FeNi2 in Cmcm by EAM (force field) → modulus of rigidity (Hill average) 129.6 GPa, aggregate Young's modulus Y (VRH) 332.1 GPa, Voigt-Reuss-Hill Poisson ratio ν_VRH 0.282, polycrystalline longitudinal sound velocity 6.835 km/s, transverse elastic wave velocity in the polycrystal 3.768 km/s, Debye temperature from elastic constants 570.8 K
In10N2AsP5Sb2 in Pm by PET-OMAD-S (machine-learned potential) → modulus of rigidity (Hill average) 23.12 GPa, aggregate Young's modulus Y (VRH) 61.68 GPa, largest normal-mode wavenumber at the simulation cell's Brillouin-zone center 496.5 cm-1, mixing enthalpy with respect to R3m In5NAs3Sb and R3m In5NP3Sb 1.590 meV atom⁻¹, Voigt-Reuss-Hill Poisson ratio ν_VRH 0.334, Vickers hardness predicted by an empirical model 3.491 GPa
NiV in P4/nmm by MEAM (force field) → modulus of rigidity (Hill average) 71.19 GPa, aggregate Young's modulus Y (VRH) 189.5 GPa, C11 211.1 GPa, C12 175.2 GPa, C13 146.8 GPa, C33 346.8 GPa
LiAl2Pt3Pd6 in C2/m by PET-OMAD-S (machine-learned potential) → modulus of rigidity (Hill average) 61.91 GPa, aggregate Young's modulus Y (VRH) 166.5 GPa, largest normal-mode wavenumber at the simulation cell's Brillouin-zone center 356.8 cm-1, mixing enthalpy with respect to P4/mmm LiPtPd2 and P4/mmm AlPtPd2 1.203 meV atom⁻¹, Voigt-Reuss-Hill Poisson ratio ν_VRH 0.345, polycrystalline longitudinal sound velocity 4.564 km/s
La6Ni4N6SbP3 in Amm2 by PET-OMat-S (machine-learned potential) → modulus of rigidity (Hill average) 64.04 GPa, aggregate Young's modulus Y (VRH) 165.0 GPa, largest normal-mode wavenumber at the simulation cell's Brillouin-zone center 741.1 cm-1, mixing enthalpy with respect to I4/mmm La3Ni2N3P2 and I4/mmm La3Ni2N3Sb2 8.489 meV atom⁻¹, Voigt-Reuss-Hill Poisson ratio ν_VRH 0.288, polycrystalline longitudinal sound velocity 5.568 km/s
InK3Br4 in I4/mmm by PET-OMAD-S (machine-learned potential) → modulus of rigidity (Hill average) 7.38 GPa, aggregate Young's modulus Y (VRH) 19.25 GPa, C11 38.64 GPa, C12 5.56 GPa, C13 5.48 GPa, C33 37.80 GPa
MoW2Ta3 in P4/mmm by EAM (force field) → modulus of rigidity (Hill average) 97.45 GPa, aggregate Young's modulus Y (VRH) 256.7 GPa, C11 338.0 GPa, C12 180.8 GPa, C13 181.4 GPa, C33 339.2 GPa
In4PbBaO8 in P2/m by MACE-MPA-0 (machine-learned potential) → modulus of rigidity (Hill average) 29.17 GPa, aggregate Young's modulus Y (VRH) 79.44 GPa, largest normal-mode wavenumber at the simulation cell's Brillouin-zone center 572.0 cm-1, mixing enthalpy with respect to R-3m PbIn2O4 and R-3m BaIn2O4 -12.57 meV atom⁻¹, Voigt-Reuss-Hill Poisson ratio ν_VRH 0.362, polycrystalline longitudinal sound velocity 4.554 km/s
Ga3Co2RhZr3 in P-62m by PET-OMat-S (machine-learned potential) → modulus of rigidity (Hill average) 62.81 GPa, aggregate Young's modulus Y (VRH) 164.4 GPa, C11 225.7 GPa, C12 89.07 GPa, C13 122.6 GPa, C33 170.8 GPa
Ga2Pt7Ba3 in C2/m by MACE-MPA-0 (machine-learned potential) → modulus of rigidity (Hill average) 38.75 GPa, aggregate Young's modulus Y (VRH) 102.7 GPa, C11 152.6 GPa, C12 69.09 GPa, C13 67.08 GPa, C33 166.5 GPa
Ga3In3Cu2P4S4 in I222 by PET-OMAD-S (machine-learned potential) → modulus of rigidity (Hill average) 31.99 GPa, aggregate Young's modulus Y (VRH) 83.75 GPa, largest normal-mode wavenumber at the simulation cell's Brillouin-zone center 364.4 cm-1, mixing enthalpy with respect to P-4m2 CuIn3P2S2 and P-4m2 CuGa3P2S2 5.959 meV atom⁻¹, Voigt-Reuss-Hill Poisson ratio ν_VRH 0.309, polycrystalline longitudinal sound velocity 5.013 km/s
AuPd2Ba in R-3m by PET-OMat-S (machine-learned potential) → modulus of rigidity (Hill average) 20.74 GPa, aggregate Young's modulus Y (VRH) 54.71 GPa, C11 132.7 GPa, C12 48.80 GPa, C13 8.02 GPa, C33 83.96 GPa
Zn4Hg2S2TeSe3 in Cm by Stillinger-Weber (force field) → modulus of rigidity (Hill average) 27.75 GPa, aggregate Young's modulus Y (VRH) 73.62 GPa, largest normal-mode wavenumber at the simulation cell's Brillouin-zone center 420.0 cm-1, mixing enthalpy with respect to P3m1 HgZn2SSe2 and P3m1 HgZn2STe2 3.41 meV atom⁻¹, Voigt-Reuss-Hill Poisson ratio ν_VRH 0.327, polycrystalline longitudinal sound velocity 4.172 km/s
MnLiTl2H6 in P-3m1 by MACE-MPA-0 (machine-learned potential) → modulus of rigidity (Hill average) 6.05 GPa, aggregate Young's modulus Y (VRH) 16.05 GPa, C11 24.56 GPa, C12 14.55 GPa, C13 -0.37 GPa, C33 65.98 GPa
AlSc3N4 in P-43m by PBEsol → modulus of rigidity (Hill average) 49.26 GPa, aggregate Young's modulus Y (VRH) 133.9 GPa, mixing enthalpy with respect to F-43m AlN and F-43m ScN 71.19 meV atom⁻¹, Voigt-Reuss-Hill Poisson ratio ν_VRH 0.359, polycrystalline longitudinal sound velocity 8.084 km/s, transverse elastic wave velocity in the polycrystal 3.794 km/s
Al5InPAs5 in Cm by GFN1-xTB (tight binding) → modulus of rigidity (Hill average) 24.50 GPa, aggregate Young's modulus Y (VRH) 65.36 GPa, Voigt-Reuss-Hill Poisson ratio ν_VRH 0.334, Vickers hardness predicted by an empirical model 3.699 GPa, polycrystalline longitudinal sound velocity 4.911 km/s, transverse elastic wave velocity in the polycrystal 2.452 km/s
AlIrMo in Imma by PET-OMat-S (machine-learned potential) → modulus of rigidity (Hill average) 94.36 GPa, aggregate Young's modulus Y (VRH) 247.3 GPa, Voigt-Reuss-Hill Poisson ratio ν_VRH 0.311, polycrystalline longitudinal sound velocity 5.412 km/s, transverse elastic wave velocity in the polycrystal 2.837 km/s, Debye temperature from elastic constants 384.1 K
Th2NBiO in I-4m2 by MACE-MPA-0 (machine-learned potential) → modulus of rigidity (Hill average) 45.11 GPa, aggregate Young's modulus Y (VRH) 116.2 GPa, C11 172.2 GPa, C12 68.29 GPa, C13 48.22 GPa, C33 153.7 GPa
Al2Si2S5O in Cm by HSE06 → modulus of rigidity (Hill average) 51.85 GPa, aggregate Young's modulus Y (VRH) 129.1 GPa, mixing enthalpy with respect to P-31m AlSiO3 and P-31m AlSiS3 74.16 meV atom⁻¹, Voigt-Reuss-Hill Poisson ratio ν_VRH 0.244, polycrystalline longitudinal sound velocity 7.510 km/s, transverse elastic wave velocity in the polycrystal 4.368 km/s
BiAgBaSe3 in P2_1/m by PBEsol → modulus of rigidity (Hill average) 21.29 GPa, aggregate Young's modulus Y (VRH) 54.32 GPa, Voigt-Reuss-Hill Poisson ratio ν_VRH 0.276, polycrystalline longitudinal sound velocity 3.175 km/s, transverse elastic wave velocity in the polycrystal 1.767 km/s
thortveitite-type scandium pyrosilicate by SevenNet-l3i5 (machine-learned potential) → modulus of rigidity (Hill average) 69.77 GPa, aggregate Young's modulus Y (VRH) 182.8 GPa, Voigt-Reuss-Hill Poisson ratio ν_VRH 0.310, polycrystalline longitudinal sound velocity 8.765 km/s, transverse elastic wave velocity in the polycrystal 4.602 km/s, Debye temperature from elastic constants 672.6 K [observed: Young's modulus 229 GPa (beta (type C), ceramic, 300 K, nanoindentation)]
Al2In2PSb3 in Cmm2 by PBEsol → modulus of rigidity (Hill average) 26.58 GPa, aggregate Young's modulus Y (VRH) 68.41 GPa, largest normal-mode wavenumber at the simulation cell's Brillouin-zone center 354.7 cm-1, Voigt-Reuss-Hill Poisson ratio ν_VRH 0.287, Vickers hardness predicted by an empirical model 4.013 GPa, polycrystalline longitudinal sound velocity 4.298 km/s
MgCdCu3Si in P63mc by MACE-MPA-0 (machine-learned potential) → modulus of rigidity (Hill average) 48.15 GPa, aggregate Young's modulus Y (VRH) 123.8 GPa, largest normal-mode wavenumber at the simulation cell's Brillouin-zone center 348.0 cm-1, mixing enthalpy with respect to P63/mmc Mg2Cu3Si and P63/mmc Cd2Cu3Si -17.84 meV atom⁻¹, Voigt-Reuss-Hill Poisson ratio ν_VRH 0.285, polycrystalline longitudinal sound velocity 4.895 km/s
SnAg2Si3As6 in P1 by PET-MAD-S 1.6 (machine-learned potential) → modulus of rigidity (Hill average) 24.89 GPa, aggregate Young's modulus Y (VRH) 65.41 GPa, largest normal-mode wavenumber at the simulation cell's Brillouin-zone center 406.9 cm-1, mixing enthalpy with respect to Cc AgSn2As3 and Cc AgSi2As3 11.03 meV atom⁻¹, Voigt-Reuss-Hill Poisson ratio ν_VRH 0.314, polycrystalline longitudinal sound velocity 4.253 km/s